## β1-Ni3Si, +2% (110) biaxial strain
AM05 results
V/N: 10.6 Å3/atom

## Ir4B (space group R-3m), on the lattice of Pt4B
r2SCAN meta-GGA results
mean density of states in a window of roughly ±0.2 eV centred on EF: 0.924 states/eV per atom

## tetragonal LaSc4Ga5 (space group P4/mmm, tetragonal)
DFT (PBEsol) results
mean density of states in a window of roughly ±0.2 eV centred on EF: 0.469 states/eV per atom

## rhombohedral Ba6MoWO12 (space group R-3, rhombohedral), -1% (10-10) biaxial strain
PET-MAD-S 1.6 (machine-learned potential) results
strain energy: 1.466 meV per atom
average in-plane stress (tensile positive): -1.273 GPa

## CsNa2TaSe3O (space group Cm), at 2 GPa
DFT-LDA results
effective mass of electrons: 1.75 m_0

## trigonal InGa5AsSb5 (space group P3m1, trigonal)
r2SCAN meta-GGA results
lattice parameter a: 4.336 Å
c lattice constant: 21.21 Å
density: 5.516 g/cm3
average nearest-neighbor distance: 2.620 Å
minimum first-shell distance around Sb: 2.651 Å
maximum first-shell Sb–neighbour separation r_max: 2.838 Å

## trigonal CaIrRhO6 (space group P-31m, trigonal)
DFT (PBEsol) results
mean density of states in a window of roughly ±0.4 eV centred on EF: 0.744 states/eV per atom
spin polarization near the Fermi level: 6.95 %
largest atomic spin magnetic moment: 0.614 μB

## rhombohedral Ti7Ni6 (space group R-3m, rhombohedral), +1.5% (0001) biaxial strain, out-of-plane dimension fixed
DFT (PBEsol) results
mean density of states in a window of roughly ±0.4 eV centred on EF: 1.253 states/eV per atom
strain energy: 7.371 meV per atom
average in-plane stress (tensile positive): 5.573 GPa

## monoclinic Co2Pt2Cu3 (space group C2/m, monoclinic)
EAM (force field) results
remark: without LO-TO splitting
maximum zone-center phonon frequency (no LO-TO splitting): 269 cm-1

## thortveitite-type Mn2As2O7, ferromagnetic (001) planes stacked antiferromagnetically
DFT (PBEsol) results
remark: doubtful: the gap is so narrow that the bands may be crossed or inverted
calculated band gap: 0.14 eV

## orthorhombic HfTiMo2Si4 (space group Pmm2, orthorhombic)
DFT (PBEsol) results
mean density of states in a window of roughly ±0.2 eV centred on EF: 0.432 states/eV per atom

## tetragonal Cu2BiScSe4 (space group I-42m, tetragonal)
HSE06 hybrid DFT results
calculated direct band gap: 1.861 eV
median ħω of optical transitions: 4.461 eV

## ilmenite-type ZnSnO3 (space group R-3), -1% uniaxial strain along [0001]
r2SCAN meta-GGA results
V/N: 11.4 Å3/atom

## CdSbAs (space group P3m1)
MS0 results
mean density of states in a window of roughly ±0.2 eV centred on EF: 0.362 states/eV per atom

## YPdGeSi (space group Cmcm), +1% biaxial strain in the (010) plane
r2SCAN meta-GGA results
mean density of states in a window of roughly ±0.2 eV centred on EF: 0.282 states/eV per atom
strain energy: 1.066 meV per atom
average in-plane stress (tensile positive): 0.952 GPa

## rhombohedral MnZn7 (space group R-3m, rhombohedral)
SevenNet-0 (machine-learned potential) results
incompressibility: 62 GPa

## hexagonal ZrMn6Ge6 (space group P6/mmm, hexagonal), parallel (FM) spin order
r2SCAN meta-GGA results
V/N: 14.1 Å3/atom
measured: ZrMn6Ge6 (P6/mmm): volume 14.27 Å³/atom (diffraction)

## tetragonal Ag3Zn2F7 (space group I4/mmm, tetragonal)
PET-MAD-S 1.6 (machine-learned potential) results
elastic tensor component C11: 127.1 GPa
elastic tensor component C12: 57.18 GPa
elastic tensor component C13: 68.77 GPa
elastic tensor component C33: 120.3 GPa
elastic tensor component C44: -16.92 GPa

## Sr2Ca2Sb2Se (space group I4/mmm)
PBEsol0 results
calculated band gap: 1.90 eV

## tetragonal Ta2MoPt (space group P4/mmm, tetragonal)
HSE06 hybrid DFT results
V/N: 16.6 Å3/atom

## trigonal MgCu2F6 (space group P-31m, trigonal)
r2SCAN meta-GGA results
V/N: 10.9 Å3/atom

## tetragonal Sr2TaNbN2O4 (space group I4, tetragonal)
HSE06 hybrid DFT results
V/N: 13.3 Å3/atom

## monoclinic NbP2 (space group C2/m, monoclinic), +2% (001) biaxial strain
PET-MAD-S 1.6+D3(BJ) (machine-learned potential) results
V/N: 16.2 Å3/atom

## GeBi2Te4 (space group I-4m2)
optB88-vdW results
remark: without LO-TO splitting
maximum zone-center phonon frequency (no LO-TO splitting): 99 cm-1
measured: GeBi2Te4 (R-3m): highest zone-centre phonon 152 cm⁻¹ (single crystal, 300 K, Raman scattering)